Simulation summary

TlCu₂Se₃ (Cc) / DFT-r2SCAN (remark: without scattering by electrons; metallic, and in good metals electrons carry most of the heat; the lattice part leaves out scattering by electrons, so may be too high) / r2SCAN phonon thermal conductivity in the a direction at 300 K from Boltzmann transport theory 4.43 W/(m·K) / κ_lat,b (300 K, BTE, r2SCAN) 3.94 W/(m·K) / lattice thermal conductivity κL in the c direction at 300 K from the phonon BTE with the r2SCAN functional 4.39 W/(m·K) / r2SCAN-BTE orientationally averaged lattice thermal conductivity at 300 K in the isotopically pure limit 4.27 W/(m·K) / largest principal value of the r2SCAN BTE lattice thermal conductivity tensor at 300 K 4.43 W/(m·K)
YAgIn₂ (Cmcm) / DFT-r2SCAN / density ρ 7.63 g/cm3 / decomposition energy ΔEd (compound minus competing phases) 24 meV atom⁻¹ / cohesive energy (E_coh) 3.39 eV atom⁻¹ / electronic DOS g(EF) 0.40 per eV per atom
Ca₂ZnSi₃ (Fmmm) / DFT-r2SCAN / net magnetic moment μ 0.00 Bohr magnetons per atom
CuCd₂GaS₄ (Cm) / DFT-r2SCAN / integrated intensity of the strongest infrared band 348 km/mol per formula unit / total integrated infrared absorption intensity per unit volume 10.89 km/mol per Å³ / ratio of strongest-line to total infrared intensity (I_max/I_tot) 18 % / frequency of the highest optical mode at q = 0 neglecting LO–TO splitting 343 cm⁻¹
spinel CdRh₂O₄ / HSEsol / computed energy band gap 2.72 eV
Ti₅Ru₃(001) (P4/mmm) / DFT-r2SCAN / E_surf 2.22 J m-2
MgMo2O4 (Fd-3m), temperature: 300 / r2SCAN+U (remark: without scattering by spins) / largest eigenvalue of κ_lat (r2SCAN+U, phonon BTE, T = 300 K) 19.01 W/(m·K) / average κL at 300 K without isotope scattering (r2SCAN+U, phonon BTE) 18.43 W/(m·K) / κph,a (300 K, r2SCAN+U BTE) 16.93 W/(m·K) / b-axis lattice thermal conductivity κl at T = 300 K from Boltzmann transport theory at the r²SCAN+U level 16.93 W/(m·K) / c-axis lattice thermal conductivity at 300 K from the Boltzmann transport equation with r2SCAN+U 19.01 W/(m·K)
Y6MgRh2 (Immm) / DFT-r2SCAN / B0 59 GPa
V₆AlGe (Pm3̄) / DFT-r2SCAN (remark: the magnetic order is undecided) / net magnetic moment μ 0.30 Bohr magnetons per atom
Gd₄Te₇ (P4̄m2) / Boltzmann equation in r2SCAN+rVV10 (remark: without scattering by electrons or spins; metallic, and in good metals electrons carry most of the heat; the lattice part leaves out scattering by electrons, so may be too high) / max/min LTC anisotropy at 300 K (DFT-r2SCAN + BTE) 1.92 / lowest principal lattice thermal conductivity at 300 K from the phonon Boltzmann equation with r2SCAN force constants 1.73 W/(m·K) / r²SCAN+rVV10 κl,avg at T = 300 K 2.79 W/(m·K)
HgCd₂ (I4/mmm) / r2SCAN, from the optical spectrum / plasma frequency of the Drude term 8.01 eV
Fe3Co7 (C2/m) / DFT-r2SCAN / net magnetic moment μ 2.20 Bohr magnetons per atom
Ba₂Pt₃Ge₅ (Ibam) / DFT-r2SCAN / average volume per atom 21.2 Å^3/atom
Mg3CdSe4 (Pmn21) / G0W0 with spin-orbit coupling / computed energy band gap 3.71 eV
NbV₃O₈ (Cmmm) / r2SCAN+U / B0 240 GPa
PbTi₂O₆ (C2/m) / Boltzmann equation in r2SCAN / fractional contribution of intermode tunnelling to κph at T = 300 K from the phonon Boltzmann equation in r2SCAN 8.77 % / max/min LTC anisotropy at 300 K (DFT-r2SCAN + BTE) 1.49 / lowest principal lattice thermal conductivity at 300 K from the phonon Boltzmann equation with r2SCAN force constants 4.81 W/(m·K) / mean relative phonon linewidth at 300 K (r2SCAN) 3.1 % / isotropic average of the lattice thermal conductivity at 300 K at the r2SCAN level 5.72 W/(m·K)
Li₅Ti₂V₃O₁₀ (P1̄) / r2SCAN+U / B0 131 GPa
Rh2ZrSi (Cmcm) / DFT-r2SCAN / B0 211 GPa
Ba₂CoSi₂O₇ (P4̄2₁m) / r2SCAN+U / maximum local magnetic moment 2.54 Bohr magnetons / magnetisation μ0M 0.00 T / energy of the lowest non-ferromagnetic order relative to the ferromagnetic state -3 meV per magnetic atom
Ga₄SnSb₂Se (I4̄2m) / strained cells' stresses (r2SCAN+rVV10) / longitudinal modulus CL as entered in AMSET 95 GPa
ZnSc₄N₃ (P6₃/mmc) / r2SCAN, from the optical spectrum / plasma frequency of the Drude term 3.05 eV
RbTbTe₂(101̄4) (R3̄m) / DFT-r2SCAN / E_surf 0.28 J m-2
CaSmAlO₄ (I4mm) / DFT-r2SCAN / shear modulus of elasticity 109 GPa / Young's modulus of elasticity 273 GPa
NbPtSi (Pnma) / DFT-r2SCAN / average volume per atom 15.2 Å^3/atom [experimental value: volume 15.00 Å³/atom (diffraction)]